Computed values

| Compound | Space group | Case | Theory | Remark | Result | measured |
|---|---|---|---|---|---|---|
| ordered CdSe0.5Te0.5 | P2, no. 3 | - | SevenNet-l3i5 (machine-learned potential) | - | bulk modulus 46 GPa | - |
| CrTaN2 | P4/mmm, no. 123 | - | PBEsol | - | volume 9.7 Å³ per atom | - |
| ordered Ga0.6Al0.4P0.2As0.8 | R3m, no. 160 | +1% uniaxial strain along [0001] | PBE | - | volume 23.2 Å³ per atom | - |
| CSi2 | P-3m1, no. 164 | +1.5% uniaxial strain along [11-20] | PBE | - | computed band gap 0.00 eV | - |
| WZ InP | - | - | GFN1-xTB (tight binding) | - | volume 26.7 Å³ per atom | InP (F-43m): volume 25.03 Å³/atom (diffraction) |
| AlAg2Li | Fm-3m, no. 225 | on the lattice of LiAg2In | PBEsol | - | bulk modulus 43 GPa | - |
| GaAlS3 | R32, no. 155 | - | LDA | - | elastic constant C13 60.67 GPa; elastic constant C33 176.4 GPa; elastic constant C44 38.11 GPa; Poisson's ratio (Hill average) 0.305; longitudinal speed of sound in a polycrystal 6.674 km/s; transverse speed of sound in a polycrystal 3.532 km/s | - |
| Ca4BiSbO | I4mm | - | MACE-MPA-0 (machine-learned potential) | - | bulk modulus 44 GPa | - |
| ScGaN2 | R-3m | +0.5% biaxial strain in the (0001) plane | PBE | - | energy relative to the unstrained cell 0.728 meV/atom; mean in-plane stress, positive in tension 2.358 GPa | - |
| CrTiZrN3 | P3m1, no. 156 | - | MACE-MPA-0 (machine-learned potential) | not the ground state | shear modulus (Hill average) 115.8 GPa; Young's modulus (Hill average) 299.5 GPa; elastic constant C11 389.9 GPa; elastic constant C12 161.4 GPa; elastic constant C13 173.0 GPa; elastic constant C33 384.0 GPa | - |
| AlB5N4P2 | Amm2 | - | LDA | doubtful: it includes the strain energy of another functional's geometry | energy of formation -0.34 eV per atom | - |
| ordered ZrGe0.5Si0.5O4 | Cmm2, no. 35 | - | PBEsol | - | volume 10.6 Å³ per atom | - |